Computed values

Formula; Space group; observed; Method; Volume [Å³/atom]
SbAsTe3; P-3m1, #164; -; optB86b-vdW; 30.8
potassium trifluoroberyllate (KBeF3); Cmc2_1, #36; -; r2SCAN+rVV10; 14.0
WMoSe4; P-6m2, #187; -; HSE06+D3; 20.7
LaI5; P21/m; -; r2SCAN+rVV10; 40.6
Rh2H3; P-3m1, #164; -; r2SCAN; 7.3
Ge3(BO3)N3; P6_3/m, #176; -; r2SCAN; 12.3
Li5Sr2Sb4; Immm, #71; -; r2SCAN+rVV10; 24.1
Mg2Ga2Al; Fdd2, #43; -; r2SCAN; 19.0
Si3O4NF; Cm; -; r2SCAN; 13.1
Ac2NbO4N; Pnma; -; r2SCAN+rVV10; 17.2
ScRhH; P4/mmm, #123; -; r2SCAN; 12.0
YbNiBC; P4/nmm; -; r2SCAN; 11.7
ScNbCo2Bi2; I-42d, #122; -; r2SCAN+rVV10; 18.7
Ca2Pt2Ga; Immm, #71; -; r2SCAN; 21.1
V2O5; Pbcm; V2O5 (Pmmn): volume = 12.65 Å³/atom (diffraction); r2SCAN+rVV10; 10.1
Cr3GaN; P-4m2, #115; -; r2SCAN; 12.5
CsSr(N3)Cl2; Pm; -; r2SCAN+rVV10; 28.5
NaNi3SnS2; R-3m, #166; -; r2SCAN; 17.7
Bi2Ga2Te5; P-3m1, #164; -; r2SCAN+D4; 33.4
Sr2AcGa2N3; I4/mmm, #139; -; r2SCAN; 19.3
NaSn5; Pmmm, #47; -; r2SCAN; 26.8
YP2O6F; Cmcm, #63; -; r2SCAN; 13.1
LiIn2P2; R-3m; -; r2SCAN+rVV10; 22.7
ScZr2S4; P4/mmm, #123; -; r2SCAN; 19.7